Computed values

When GaMg$_3$La$_4$ [#166] (at 1 GPa) is calculated with r2SCAN+SOC, the density of states N(E) averaged over approximately E$_F$ ± 0.2 eV is 1.013 states/eV per atom.

We ran PBEsol on WZnO$_4$ [#13] (+2% strain along the [010] axis, no transverse cell relaxation) and found that its frequency of the lowest Γ-point optical mode (negative values denote imaginary frequencies) is 81.10 cm⁻¹.

We ran HLE17 on CdFr$_2$H$_4$ [#139] and found that its calculated direct band gap is 3.289 eV.

We ran SCAN+rVV10 on GaAgGeSe$_4$ [#82] and found that its volume per atom is 24.8 Å³ per atom.

We ran PBEsol on AgMgCa [#107] and found that its frequency of the lowest Γ-point optical mode (negative values denote imaginary frequencies) is 121.4 cm⁻¹, its phonon contribution to the basal-plane electrical resistivity at 300 K is 13.31 micro-ohm cm, its phonon-limited electrical resistivity ρ$_c$ at 300 K is 15.75 micro-ohm cm, its electron-phonon interaction constant lambda is 0.306 and its electronic mean free path ℓ at 300 K is 10.62 nm.

We ran CHGNet 0.3.0 (machine-learned potential) on SiO$_2$ [#5] (under uniaxial strain of -0.75% in the [100] direction) and found that its volume per atom is 17.4 Å³ per atom. Experiment gives unstrained SiO2 (P3121) a volume of 12.58 Å³/atom (diffraction).

We ran r2SCAN on Pd5GeSi4 [P4/mmm] and found that its volume per atom is 14.5 Å³ per atom.

When Sn4S5Se3 [P3m1] is calculated with HSE06+D3(BJ), the calculated bandgap is 1.47 eV. In the lab, SnS1.25Se0.75 (alloy, P-3m1) shows an optical gap of 1.71 eV (300 K, piezoreflectance).